DFT results

* cubic zinc telluride: PBEsol (remark: doubtful) static k value 11.4; vs experimental value: static permittivity = 10.1 (zincblende, single crystal, clamped)
* W2Cu (Fm-3m, No. 225): EAM (force field) B_0 197 GPa
* CaSrNF (R3m): PBEsol cell volume per atom 16.8 Å^3/atom
* Ruddlesden-Popper distrontium stannate (I4/mmm, No. 139), under biaxial strain of +2% in the (100) plane: PBEsol hole effective mass m_h* harmonically averaged over directions 1.361 m₀, ΔE vs. the undeformed cell 9.425 meV atom⁻¹, average in-plane normal stress (+ tensile, − compressive) 5.092 GPa
* TiVMoSi6 (P2): PBE ΔH_f -0.51 eV atom⁻¹
* CdHgSe2 (P3m1), -0.75% uniaxial strain along [1-100]: PET-OMat-S (machine-learned potential) ΔE vs. the undeformed cell 0.216 meV atom⁻¹, axial stress under uniaxial loading (tensile positive) -0.303 GPa
* body-centered cubic elemental magnesium: rev-vdW-DF2 calculated band-gap energy 0.00 eV; vs experimental value: Mg (hex, P63/mmc): band gap = 0 eV (a metal, no gap)
* CoNiSn2 (Pnnm, No. 58): PBEsol mean density of states in a window of roughly ±0.2 eV centred on E_F 0.582 states/eV per atom
* Fe9PtPd2 (Cmmm, No. 65), sheared by +3.6% between the [100] and [010] axes: EAM (force field) ΔE vs. the undeformed cell 0.910 meV atom⁻¹, tangential stress 0.644 GPa
* moly disulfide (MoS2), 2D slab, in-plane ε_xx = ε_yy = +2.4%: HSE06@PBE calculated minimum direct band gap 1.878 eV
* RuCrN2 (P3m1, No. 156): PBEsol magnetic moment 0.54 Bohr magnetons per atom
* In5NP4 (R3m, No. 160): MACE-MPA-0 (machine-learned potential) (remark: without LO-TO splitting) ω_max(Γ) 510 cm⁻¹
* CrFe3O6 (R3), +2% biaxial strain in the (0001) plane: PBEsol magnetic moment 0.20 Bohr magnetons per atom
* PbAl2ZrO6 (I-42m, No. 121), 5 GPa: HSE06@PBE calculated minimum direct band gap 4.108 eV
* ordered In0.5Ga0.5P (Cm, No. 8), 2 GPa: r2SCAN m_e* 0.13 m₀; vs experimental value: In0.5Ga0.5P (alloy, F-43m): electron mass = 0.092 m_e (film, optically detected cyclotron resonance)
* nickel (Ni) (I4/mmm, No. 139), 4 GPa: LDA cell volume per atom 10.0 Å^3/atom; vs experimental value: Ni (Fm-3m) at ambient pressure: volume = 10.94 Å³/atom (diffraction)